Measurements on BaTiO3 (P4mm) find a band gap of 3.2 eV. At the HSE06 level, rhombohedral BaTiO3 (R3m) shows a computed VBM–CBM gap of 3.98 eV. According to GW (G0W0@r2SCAN), CdAgGaSe2S (P1) (on the lattice of MgAgGaSe2S) has a computed VBM–CBM gap of 1.14 eV. According to HSE06, MgHg4Se3Te2 (R3m, no. 160) (on the lattice of MgCd4Se3Te2) has a computed VBM–CBM gap of 0.00 eV. At the LDA level, Al5P3As2 (Imm2, no. 44) shows a computed VBM–CBM gap of 1.29 eV. According to GGA-PBEsol, Rb2PdF6 (P-3m1, no. 164) (at 5 GPa) has a computed VBM–CBM gap of 2.19 eV. At the rev-vdW-DF2 level, InGaSSe (R3m, no. 160) (-2% biaxial strain in the (0001) plane) shows a computed VBM–CBM gap of 0.77 eV. According to HSE06, Ga3AlSeTe2S3 (Cm, no. 8) has a computed VBM–CBM gap of 0.60 eV. At the AM05 level, HfOsCoGa (F-43m) (on the lattice of HfFeCoGa) shows a computed VBM–CBM gap of 0.00 eV. According to HSE06, KAgH3 (I4/mmm, no. 139) has a computed VBM–CBM gap of 1.50 eV. According to GLLB-SC, CaZrN2 (R-3m, no. 166) (+0.5% biaxial strain in the (0001) plane) has a computed VBM–CBM gap of 1.98 eV. According to HSEsol, PrAuGe (P63mc, no. 186) has a computed VBM–CBM gap of 0.00 eV. At the LDA level, Ta2SiC (P63/mmc, no. 194) (on the lattice of Ta2GaC) shows a computed VBM–CBM gap of 0.00 eV.